Computed values

tetragonal VHfZrNbO8 (I-4) / AM05 / net moment: 0.17 μB per atom
NbO2 (P63/mmc), sheet, 1 layer / LDA (VWN) / density of states within about 0.2 eV of the Fermi level: 0.776 states/eV per atom
trigonal AgCuAl3 (P3m1), In substitutional on Ag, 1 in 6 / DFT (r2SCAN) / lattice constant a: 4.221 Å / lattice constant c: 5.354 Å / mean distance from the doped site to its 11 nearest neighbours: 2.890 Å / change in volume per atom: 2.903 %
trigonal VS2 (vanadium(IV) sulfide) (P-3m1) / DFT (LDA) / density of states within about 0.2 eV of the Fermi level: 0.649 states/eV per atom / mean Fermi velocity: 3.613 10⁵ m/s
monoclinic In2Ga4AsP5 (Cm) / DFT-PBEsol / volume: 22.2 Å³ per atom
orthorhombic Ca2PbO4 (dicalcium lead tetraoxide) (Pbam), (010)-oriented surface, 9.9 Å film / PBE+D3 (remark: doubtful: it includes the strain energy of another functional's geometry) / surface energy: 1.35 J/m²
trigonal ordered InAs0.75Sb0.25(11-20) (P3m1), 11.1 Å film / DFT (r2SCAN) (remark: doubtful: it includes the strain energy of another functional's geometry) / surface energy: 0.43 J/m²
Mg2Pb (Fm-3m), (111) surface, 15.9 Å film / DFT-PBE / work function: 3.35 eV
VO2 (vanadium(IV) oxide), (100) slab, about 11 Å thick / vdW-DF-cx / density of states within about 0.2 eV of the Fermi level: 0.475 states/eV per atom / spin polarisation near the Fermi level: 82.88 % / largest spin moment on one atom: 1.287 μB
2H-stannic sulfide, nanosheet, 4 layers / DFT (LDA) / electron affinity: 5.56 eV [experimental value: SnS2 (P-3m1): electron affinity = 4.24 eV]
L10 MnGa(110) (P4/mmm), 9.4 Å film / DFT-PBEsol / mean distance to the nearest neighbour: 2.584 Å / distance between the film's outermost nuclei: 7.919 Å / shortest distance between two atoms: 2.555 Å
cubic MgAg2 (Fd-3m) / DFT (LDA) / volume: 18.1 Å³ per atom
MoSeTe (P3m1), sheet, 2 layers / PW91 (remark: doubtful) / ionization potential: 5.40 eV
cubic ordered Al0.75Ga0.25As (Pm-3m) / DFT (r2SCAN) / bulk modulus: 87 GPa
orthorhombic Ti2N2O(010) (Cmc21), 12.1 Å film / DFT-PBE / electron affinity: 2.76 eV
monoclinic ordered Sn0.5Ge0.5SSe (C2/m), neutral Sn-site vacancy, 36-atom cell, from the pure elements / vdW-DF-cx (remark: doubtful: it includes the strain energy of another functional's geometry) / defect formation energy: 3.29 eV
rhombohedral Ta2CS(11-20) (R-3m), 4.9 Å film / DFT-PBEsol / surface energy: 2.17 J/m²
CsCl-type LiAg (Pm-3m), (110) surface, 6.7 Å film / DFT (r2SCAN) (remark: doubtful: it includes the strain energy of another functional's geometry) / surface energy: 0.71 J/m²
TaSe2 (P63/mmc) / optB86b-vdW / density of states within about 0.2 eV of the Fermi level: 0.798 states/eV per atom
ScTaPt2Ga2 (Pmc21), neutral Pt vacancy (4-fold site), 24-atom cell, from the pure elements / LAK (remark: doubtful: it includes the strain energy of another functional's geometry) / defect formation energy: 1.78 eV
tetragonal Na2HgO2(100) (I4/mmm), 6.9 Å film / DFT-PBE / surface energy: 0.50 J/m²
AlSb (aluminium antimonide) / DFT-PBE / shear modulus (Hill average): 29.16 GPa / Young's modulus (Hill average): 73.23 GPa / elastic constant C11: 77.40 GPa / elastic constant C12: 36.26 GPa / elastic constant C44: 36.83 GPa / Poisson's ratio (Hill average): 0.256 [experimental value: shear modulus = 31.9 GPa, Young's modulus = 83 GPa (polycrystal, 298 K), C11 = 89.4 GPa (ZnS type, single crystal, adiabatic), C12 = 44.3 GPa (300 K), C44 = 41 GPa, Poisson's ratio = 0.26 (polycrystal, 298 K)]
α-cobalt metal (P63/mmc) / DFT-PBE / density of states within about 0.4 eV of the Fermi level: 0.956 states/eV per atom / spin polarisation near the Fermi level: -53.39 % / largest spin moment on one atom: 1.603 μB [experimental value: ordered moment = 1.71 μB (powder, for Co)]
tetragonal TaTiC2(110) (P4/mmm), 8.8 Å film / DFT-PBE / work function: 3.78 eV
CaAl2PbSi (P3m1), (11-20) surface, 6.5 Å film / DFT-PBEsol / electron affinity: 3.94 eV
monoclinic W3Ge2Si4(100) (C2/m), 6.0 Å film / DFT-PBEsol / surface energy: 2.66 J/m²
beta-plumbous oxide (Pbcm), nanosheet, 3 layers / PBE+D3(BJ) (remark: doubtful) / hole mass (harmonic mean over directions): 1.702 m_e
hexagonal WN (tungsten mononitride) (P63mc), (10-10)-oriented surface, 10.1 Å film / DFT (LDA) (remark: doubtful: it includes the strain energy of another functional's geometry) / surface energy: 1.79 J/m²
orthorhombic NbW(010) (Cmmm), 13.5 Å film / PET-MAD-S 1.6 (machine-learned potential) / surface energy: 2.79 J/m²
orthorhombic ZrWMo2Si4 (Pmm2) / DFT-PBE / density of states within about 0.4 eV of the Fermi level: 0.548 states/eV per atom
orthorhombic ordered Sn0.5Si0.5O2(010) (Cmmm), 16.1 Å film / DFT-PBEsol / ionization potential: 7.18 eV
monoclinic ordered Sn0.5Ge0.5Sb2Te4 (Cm) / DFT (LDA) / volume: 30.6 Å³ per atom